Computed values

| Compound | Space group | System | experiment | Theory | Remark | Result |
|---|---|---|---|---|---|---|
| TiHf2NbO8 | Cmm2 | - | - | HSE | - | largest on-site spin moment 0.738 μ_B |
| ThCr2Si2-type LaCo2P2 | I4/mmm | - | - | GGA-PBE | - | density of electronic states g(E) within roughly 0.2 eV on either side of the Fermi level 0.836 states/eV per atom |
| RbSr3AsSe2 | P4/mmm | (001) plane strained biaxially by -2% | - | AM05 | - | density of electronic states g(E) within roughly 0.2 eV on either side of the Fermi level 0.234 states/eV per atom; elastic strain energy 6.949 meV atom⁻¹; mean biaxial stress (tension positive) -1.559 GPa |
| CrMn2 | Fmmm | - | - | PET-OMat-S (machine-learned potential) | - | ΔH_f 0.05 eV/atom |
| WVSSe3 | P3m1 | - | - | r²SCAN | doubtful: it includes the strain energy of another functional's geometry | ΔH_f -0.76 eV/atom |
| Mg4Zn3O7 | R-3m | uniaxially strained by +3% along [1-100] | - | r²SCAN | - | electron effective mass 0.38 mₑ |
| Sb2STe2 | R3m | P = 1.5 GPa | - | PBE+D3(BJ) | - | relative volume change -3.136 % |
| VPtS4 | P2/m | P = 2 GPa | - | LDA | - | density of electronic states g(E) within roughly 0.2 eV on either side of the Fermi level 0.447 states/eV per atom; degree of spin polarisation around E_F 67.55 %; largest on-site spin moment 0.937 μ_B |
| Sn2GeSi | C2/m | +1.5% biaxial strain in the (100) plane | - | GFN1-xTB (tight binding) | - | volume 27.7 Å^3/atom |
| TiNb4CN4 | C2/m | uniaxially strained by +1% along [100] | - | LDA | - | volume 10.3 Å^3/atom |
| NbSnS2Se2 | P3m1 | (0001) plane strained biaxially by -0.8% | - | vdW-DF-cx | - | density of electronic states g(E) within roughly 0.2 eV on either side of the Fermi level 0.403 states/eV per atom |
| lonsdaleite (C) | P63/mmc | - | C (diamond, Fd-3m): electron mass 0.386 m_e (single crystal, conductivity, time-resolved cyclotron resonance) | GGA-PBE | - | electron effective mass 0.38 mₑ |
| β-Y2Si2O7 | C2/m | +3% uniaxial strain along [001], other dimensions held | - | GGA-PBEsol | - | directionally averaged hole effective mass (harmonic mean) 2.924 mₑ; elastic strain energy 6.450 meV atom⁻¹; axial stress under uniaxial loading (tensile positive) 5.659 GPa |
| BaPbLaPO6 | F-43m | +3% biaxial strain in the (001) plane, other dimensions held | - | HSE06@PBE | - | computed lowest direct band-gap energy E_dir 4.239 eV |
| ZrSe2 | P-3m1 | - | band gap 1.12 eV (single crystal, optical absorption) | HSE | doubtful: the step to a band edge, which was taken from another method's bands, may not hold here | computed energy gap 0.63 eV |
| Ti2Sn3S10 | C2/m | uniaxially strained by +2.25% along [010] | - | PBE+D3(BJ) | - | unit cell dimension a 21.37 Å; b lattice parameter 3.638 Å; lattice parameter c 8.519 Å; calculated density 4.033 g/cm^3; average nearest-neighbor distance 2.479 Å; distance from sulfur to the closest atom in its first coordination shell 2.317 Å |
| In3GaSe3S | P3m1 | (0001) biaxial strain, ε_∥ = -4.5%, ε_⊥ = 0 | - | PET-OMat-S+D3(BJ) (machine-learned potential) | - | lowest zone-centre optic mode frequency (negative when imaginary) 21.27 cm-1 |
| TaNb2TiN4 | R3m | in the TaNb2VN4 lattice | - | revPBE | - | computed energy gap 0.00 eV |
| Ta4N5 | I4/m | - | - | GGA-PBE | - | density of electronic states g(E) within roughly 0.2 eV on either side of the Fermi level 0.167 states/eV per atom |
| TiTa2W3 | P2/m | (100) plane strained biaxially by +1.2% | - | LAK | - | density of electronic states g(E) within roughly 0.2 eV on either side of the Fermi level 0.842 states/eV per atom |
| Fe6CoPt | P4/mmm | - | - | PET-OMat-S (machine-learned potential) | - | lowest zone-centre optic mode frequency (negative when imaginary) 118.5 cm-1 |
| Ca3VO4 | Pm-3m | - | - | GGA-PBEsol | - | calculated density 3.940 g/cm^3; average nearest-neighbor distance 2.314 Å; unit cell dimension a 4.628 Å; mean distance between the calcium site and the 6 closest atoms 2.314 Å |
| Mo2Co | Fm-3m | P = 2.5 GPa | - | MACE-MPA-0 (machine-learned potential) | not the ground state | volume 15.3 Å^3/atom |
| YSc2AlN4 | I4/mmm | - | - | r2SCAN+SOC | - | computed energy gap 0.75 eV |